Simulation summary

Compound & Space group & System & Method & Remark & Result & lab value \\
\hline
TiPSe & Immm & (100)-oriented surface, 10.0 Å thin film & DFT-HSE06 & - & mean density of states in a window of roughly ±0.2 eV centred on E$_{F}$ 0.175 states/eV per atom & - \\
RbKSc$_{2}$As$_{2}$O & I4mm & (100)-oriented surface, 8.7 Å thin film & HSE12s & doubtful: it includes the strain energy of another functional's geometry & surface energy γ 0.84 J/m² & - \\
Sn2Cr3Se8 & C2/m & neutral Se vacancy (next to 2 Cr and 1 Sn), 26-atom cell & HSEsol & - & total magnetic moment per cell 18.4 μB; largest single-site spin moment (m$_{max}$) 3.499 μB & - \\
NbRhSi & Pnma & neutral Nb antisite on the Rh site (Nb$_{Rh}$), pure-element reservoirs, 24-atom supercell & DFT-PBEsol & - & defect formation enthalpy ΔH$_{f}$ 2.13 eV & - \\
HgSbP & P3m1 & (11-20)-oriented surface, 5.8 Å thin film & DFT-HSE06 & doubtful: it includes the strain energy of another functional's geometry & surface energy γ 0.18 J/m² & - \\
PdGa4Al & I4/mcm & - & DFT-HSE06 & doubtful & mean density of states in a window of roughly ±0.4 eV centred on E$_{F}$ 0.212 states/eV per atom & - \\
FeCo$_{2}$Pt$_{5}$Ni$_{2}$ & P4/mmm & (110)-oriented surface, 5.7 Å thin film & DFT-r2SCAN & - & computed energy gap 0.00 eV & - \\
Sc$_{3}$AuAl$_{2}$ & P4/mmm & (110)-oriented surface, 12.0 Å thin film & DFT-HSE06 & doubtful: it includes the strain energy of another functional's geometry & surface energy γ 1.33 J/m² & - \\
Pt$_{3}$Ag$_{2}$ & - & slab model of the (0001) surface, thickness t ≈ 12 Å & HSE12s & - & mean density of states in a window of roughly ±0.2 eV centred on E$_{F}$ 0.296 states/eV per atom & - \\
Zr$_{3}$B$_{4}$ & Immm & (100)-oriented surface, 8.0 Å thin film & DFT-r2SCAN & - & mean density of states in a window of roughly ±0.2 eV centred on E$_{F}$ 0.444 states/eV per atom & - \\
PdCu5Zn6 & Cmmm & (010) surface, 5.7 Å film & HISS & - & mean density of states in a window of roughly ±0.2 eV centred on E$_{F}$ 0.272 states/eV per atom & - \\
V$_{2}$CGe & R3m & neutral vacancy on the C sublattice (v$_{C}$), pure-element reservoirs, 28-atom supercell & DFT-HSE06 & doubtful: it includes the strain energy of another functional's geometry & defect formation enthalpy ΔH$_{f}$ 2.03 eV & - \\
Ag$_{2}$Cu$_{7}$ & P-31m & (11-20)-oriented surface, 4.6 Å thin film & DFT-PBEsol & - & mean density of states in a window of roughly ±0.2 eV centred on E$_{F}$ 0.389 states/eV per atom & - \\
ScAu$_{4}$ & I4/m & (001)-oriented surface, 8.1 Å thin film & HSE03 & - & work function φ 4.30 eV & - \\
Ag$_{3}$AsS$_{4}$ & Pmn2$_{1}$ & - & HISS & doubtful & computed largest gap near E$_{F}$ 2.070 eV & - \\
SnSSe & F-43m & - & HISS & - & computed energy gap 1.74 eV & SnSSe (alloy, P-3m1): band gap = 1.59 eV (nanostructure, diffuse reflectance) \\
SrAlInGe2O8 & P3 & - & DFT-r2SCAN & doubtful: the cell and its end members may not have kept one structure & formation energy referenced to the P-3 phases of SrAl$_{2}$Ge$_{2}$O$_{8}$ and SrIn$_{2}$Ge$_{2}$O$_{8}$ 26.65 meV per atom & - \\
ZnInGa & C2/m & (001)-oriented surface, 6.0 Å thin film & HSE03+SOC & doubtful: it includes the strain energy of another functional's geometry & surface energy γ 0.67 J/m² & - \\
CsSnSbBr$_{6}$ & P312 & - & DFT-PBEsol & - & enthalpy of formation -1.08 eV/atom & - \\
Sr$_{2}$Pt$_{4}$Zn$_{3}$In & P-4m2 & Ga-on-In substitution (Ga$_{In}$), 1 in every 4 substituted & DFT-HSE06 & - & substitution energy E$_{sub}$ -0.39 eV & - \\
BaMg$_{2}$As$_{2}$ & I4/mmm & (100)-oriented surface, 4.3 Å thin film & DFT-HSE06 & - & computed minimum direct band gap 1.777 eV & - \\
Ti$_{2}$Pt$_{2}$Cu$_{2}$InAl & P-4m2 & W-on-Ti substitution (W$_{Ti}$) (14-fold site), 1 in every 8 substituted & DFT (LDA) & doubtful: it includes the strain energy of another functional's geometry & substitution energy E$_{sub}$ 2.47 eV & - \\
Ti$_{5}$V$_{3}$Al$_{2}$N$_{6}$ & P3m1 & Mn-on-vanadium substitution (Mn$_{V}$) (site 1 of 3), Mn doping level: 16.7% & DFT-r2SCAN & doubtful & unit cell dimension a 2.961 Å & - \\
SrLaPSe & R3m & neutral La-on-Sr antisite, 28-atom cell & DFT-r2SCAN & - & average outward relaxation of the first-neighbor shell around the defect -0.072 Å; maximum atomic displacement in the host lattice 0.096 Å & - \\